Computed values

According to optB88-vdW, Hf4Sb2AsP [P-3m1, No. 164] has a calculated energy gap of 0.00 eV.
According to DFT-LDA, Hf2CoNiSi4 [Pm, No. 6] has a calculated energy gap of 0.00 eV.
At the r2SCAN meta-GGA level, the (010) surface of Cd2ZnS2Te [Cm, No. 8] (6.2 Å slab) shows a calculated energy gap of 2.18 eV.
At the GGA-PBEsol level, the (110) surface of CoPd3Ni3 [Imm2, No. 44] (10.6 Å slab) shows a calculated energy gap of 0.00 eV.
According to DFT-LDA, In8Al [I4/mmm, No. 139] has a calculated energy gap of 0.00 eV.
At the HSE06 hybrid DFT level, the (11-20) surface of Pb4SnS5 [R-3m] (6.2 Å film) shows a calculated energy gap of 0.74 eV. Measurements on bulk Pb0.8Sn0.2S (alloy, Pnma) find a band gap of 1.22 eV (295 K, diffuse reflectance).
At the HISS level, the (100) surface of V4NiGa [Cmmm, No. 65] (9.8 Å slab) shows a calculated energy gap of 0.00 eV.
According to rMS-RPBEl, the (110) surface of HgSb2 [I41/amd, No. 141] (10.3 Å slab) has a calculated energy gap of 0.00 eV.
At the HSE12 level, a sheet of BiAs3S6 [P21/m] (2 layers) shows a calculated energy gap of 1.55 eV.
At the HSE06+D3(BJ) level, VSe2H [R3m, No. 160] shows a calculated energy gap of 1.36 eV.
According to vdW-DF3-opt1, the (001) surface of WIr8 [I4/mmm, No. 139] (5.8 Å slab) has a calculated energy gap of 0.00 eV.
At the HSE06 hybrid DFT level, a (11-20) film of Mg2YAs2 (about 11 Å thick (on the ordered crystal's own axes)) shows a calculated energy gap of 0.00 eV.
At the HSE06 hybrid DFT level, Pb2HgS3 [C2/m, No. 12] shows a calculated energy gap of 1.17 eV.
At the r2SCANh level, ZnHgSeTe [C2, No. 5] shows a calculated energy gap of 0.86 eV.
According to HISS, a (001) thin film of ZrTa8Nb2 (roughly 7 angstroms thick, using the ordered phase's crystallographic axes) has a calculated energy gap of 0.00 eV.
According to HSEsol, the (101) surface of LaCu2Zn4 [I4/mmm] (4.0 Å film) has a calculated energy gap of 0.00 eV.
At the HSEsol level, the (010) surface of Mg3HfTi2N6 [C2/m, No. 12] (4.6 Å slab) shows a calculated energy gap of 1.13 eV.
According to HSE06 hybrid DFT, the (101) surface of Ir3Ga2Al [P4/mmm, No. 123] (8.6 Å slab) has a calculated energy gap of 0.00 eV.
According to HSE06 hybrid DFT, the (11-20) surface of ScZrPSe [R3m, No. 160] (9.2 Å slab) has a calculated energy gap of 0.00 eV.
At the r2SCAN+D3(BJ) level, the (001) surface of Mg8Ga [I4/mmm, No. 139] (8.8 Å slab) shows a calculated energy gap of 0.00 eV.
According to HISS, the (11-20) surface of YScAu2Ga2 [P-3m1, No. 164] (4.4 Å slab) has a calculated energy gap of 0.00 eV.
At the evGW0@PBEsol level, NaAlSe2 [I4/mcm, No. 140] shows a calculated energy gap of 3.61 eV.
At the GGA-PBEsol level, ZrRhIn [Amm2, No. 38] shows a calculated energy gap of 0.00 eV.
According to HSEsol, Zr2IrPtSi2 [Pmn21, No. 31] has a calculated energy gap of 0.00 eV.
At the r2SCAN+D3(BJ) level, the (11-20) surface of Li3CuCl4 [R3m] (3.8 Å film) shows a calculated energy gap of 3.90 eV.
At the HSE06+D3(BJ) level, In4Pb3GeTe4 [Pm, No. 6] shows a calculated energy gap of 0.00 eV.
According to HISS, Pb3S2Te [C2/c] has a calculated energy gap of 1.10 eV.
According to HSE06 hybrid DFT, the (100) surface of MnAu2Sn6 [Immm, No. 71] (9.0 Å slab) has a calculated energy gap of 0.00 eV.
At the HSE06 hybrid DFT level, the (110) surface of In3Se2S2 [C2/m, No. 12] (3.7 Å slab) shows a calculated energy gap of 0.00 eV.
At the HSE06 hybrid DFT level, the (110) surface of HfIrSn [F-43m, No. 216] (8.9 Å slab) shows a calculated energy gap of 0.00 eV.
At the HSE06 hybrid DFT level, rhombohedral Bi2Te3 [R-3m] shows a calculated energy gap of 0.80 eV. In experiments on it, the band gap is 0.15 eV (rhombohedral tetradymite, spectroscopy).
At the HSE06 hybrid DFT level, the (110) surface of Ag7Cu3 [P4mm, No. 99] (4.0 Å slab) shows a calculated energy gap of 0.00 eV.